1. ScGeNbO6 (P4_2nm), Fe(Ge), 12.5% Fe-doped: PBEsol net spin moment of the cell 4 μB, largest spin moment on one atom 2.976 μB
2. LaMnSbO6 (P312): r²SCAN hole mass (harmonic mean over directions) 2.809 m_e, largest spin moment on one atom 2.648 μB
3. WIr2Co (Ama2): v2-sregTM density of states within about 0.4 eV of the Fermi level 0.575 states/eV per atom, spin polarisation near the Fermi level 5.13 %, largest spin moment on one atom 0.997 μB
4. HgZnS2 (Pna21), (100) surface, 10.2 Å film: PBEsol ionization energy 5.77 eV
5. MgCdZnSe3 (P3m1): r²SCAN volume 25.9 Å³/atom
6. BaHBr2 (P2/m): optPBE-vdW volume 29.6 Å³/atom
7. SnSi5C3Ge3 (Pmm2), P(C) (site 1 of 3), 1 out of 12: vdW-DF-C09 density of states within about 0.4 eV of the Fermi level 0.111 states/eV per atom
8. VRh (P2/m): r²SCAN volume 13.4 Å³/atom; vs expt.: VRh (P4/mmm): volume 13.58 Å³/atom (diffraction)